{"formula": "B2 IrAl", "sg": "Pm-3m", "xc": "rev-vdW-DF2", "Poisson's ratio (Hill average)": 0.328, "longitudinal speed of sound in a polycrystal [km/s]": 5.198, "transverse speed of sound in a polycrystal [km/s]": 2.629, "elastic Debye temperature [K]": 367.8}
{"formula": "GaAl2ScO6", "sg": "R3", "case": "+3.38% shear, axes [1-100] and [0001]", "xc": "DFT-r2SCAN", "electron effective mass [m_e]": 0.49}
{"formula": "In2Tl2IClBr2", "sg": "P4mm", "case": "-2.4% axial strain in the [110] direction", "xc": "PET-OMAD-S (machine-learned potential)", "energy relative to the unstrained cell [meV/atom]": 1.437, "uniaxial stress, positive in tension [GPa]": -0.631}
{"formula": "Nb2SnMoS8", "case": "sheet, +1.6% uniaxial strain along a shortest lattice vector", "xc": "PET-OMat-S (machine-learned potential)", "energy relative to the unstrained cell [meV/atom]": 1.385, "uniaxial stress, positive in tension [N/m]": 0.845}
{"formula": "rutile titanium dioxide", "sg": "P42/mnm", "xc": "PET-OMAD-S (machine-learned potential)", "volume [Å³/atom]": 10.3, "lab value": "volume = 10.38 Å³/atom (diffraction)"}
{"formula": "Al3GaP2As2", "sg": "Pm", "case": "+1.6% axial strain in the [001] direction", "xc": "HSE06@PBE", "calculated band gap [eV]": 1.93}
{"formula": "PbCdO2", "sg": "P4mm", "xc": "DFT (LDA)", "calculated band gap [eV]": 1.33}
{"formula": "willemite-II silicon nitride", "case": "under an applied pressure of 12 GPa", "xc": "WC", "volume [Å³/atom]": 9.3, "lab value": "Si3N4 (P63/m) at ambient pressure: volume = 10.42 Å³/atom (diffraction)"}
{"formula": "ordered Ga0.5Al0.5N", "sg": "P3m1", "case": "(0001) in-plane biaxial strain of -0.5%", "xc": "DFT-PBEsol", "lattice constant a [Å]": 3.132, "lattice constant c [Å]": 5.114, "density [g/cm³]": 4.768, "mean distance to the nearest neighbour [Å]": 1.906, "shortest distance from Al to its first shell of neighbours [Å]": 1.897, "longest distance from Al to its first shell of neighbours [Å]": 1.900}
{"formula": "InPdAu2", "sg": "P4/mmm", "case": "(001) in-plane biaxial strain of -3%", "xc": "DFT (LDA)", "calculated band gap [eV]": 0.00}
{"formula": "SnSSe", "case": "free-standing 2D crystal, +2.25% in-plane uniaxial strain perpendicular to the shortest lattice vector, other dimensions fixed", "xc": "MS2", "electron affinity [eV]": 5.33}
{"formula": "lanthanum copper oxyselenide (LaCuOSe)", "sg": "P4/nmm", "case": "+2% axial strain in the [100] direction", "xc": "DFT-PBEsol", "remark": "without LO-TO splitting", "highest zone-center phonon [cm-1]": 429}
{"formula": "PbHfSr2O6", "sg": "P4/mmm", "xc": "DFT-PBEsol", "elastic constant C33 [GPa]": 297.8, "elastic constant C44 [GPa]": 61.80, "Poisson's ratio (Hill average)": 0.272, "longitudinal speed of sound in a polycrystal [km/s]": 5.822, "transverse speed of sound in a polycrystal [km/s]": 3.260, "elastic Debye temperature [K]": 444.2}
{"formula": "Mo4SSe7", "sg": "P3m1", "xc": "GFN1-xTB (tight binding)", "calculated smallest direct gap [eV]": 0.676}
{"formula": "D022 tantalum trialuminide", "xc": "PET-MAD-S 1.6 (machine-learned potential)", "shear modulus (Hill average) [GPa]": 103.5, "Young's modulus (Hill average) [GPa]": 245.9, "elastic constant C11 [GPa]": 247.5, "elastic constant C12 [GPa]": 94.81, "elastic constant C13 [GPa]": 57.43, "elastic constant C33 [GPa]": 266.0}
{"formula": "ScAl7N8", "sg": "Cm", "xc": "DFT (LDA)", "calculated band gap [eV]": 4.06}
{"formula": "Pb5S2Se2Te", "sg": "Amm2", "xc": "PW91", "remark": "doubtful: it includes the strain energy of another functional's geometry", "energy relative to the I4mm order with 60% unlike pairs [meV/atom]": 0.407}
{"formula": "ordered GeSe0.5Te0.5", "case": "free-standing 2D crystal", "xc": "DFT (LDA)", "electron affinity [eV]": 3.87}
{"formula": "Al3Ni3Zr2Hf", "sg": "Amm2", "case": "(001) biaxial strain, ε∥ = +4.5%, ε⊥ = 0", "xc": "DFT-PBE", "density of states within about 0.2 eV of the Fermi level [states/eV per atom]": 0.564, "energy relative to the unstrained cell [meV/atom]": 56.33, "mean in-plane stress, positive in tension [GPa]": 11.44}
{"formula": "SnSi4C3Ge2", "sg": "I-4m2", "xc": "GFN1-xTB (tight binding)", "volume [Å³/atom]": 15.6}
{"formula": "ordered ZnS0.5Se0.5", "sg": "P3m1", "case": "uniaxial [11-20] strain of +3%, laterally clamped", "xc": "DFT-PBEsol", "hole mass (harmonic mean over directions) [m_e]": 0.351, "energy relative to the unstrained cell [meV/atom]": 5.987, "uniaxial stress, positive in tension [GPa]": 3.223}
{"formula": "Ta4MoS10", "case": "sheet, +0.8% biaxial strain in its plane", "xc": "CHGNet 0.3.0 (machine-learned potential)", "energy relative to the unstrained cell [meV/atom]": 1.291, "mean in-plane stress, positive in tension [N/m]": 0.790}
{"formula": "Nb4CN3", "sg": "Pmmm", "xc": "SevenNet-0 (machine-learned potential)", "lowest optical phonon at the zone centre (negative if imaginary) [cm⁻¹]": -127.9}
{"formula": "InGaN2", "sg": "P-4m2", "xc": "HSE06@PBE", "calculated smallest direct gap [eV]": 1.146, "lab value": "In0.5Ga0.5N (alloy, wurtzite, P63mc): band gap = 1.75 eV (film, 295 K, optical absorption)"}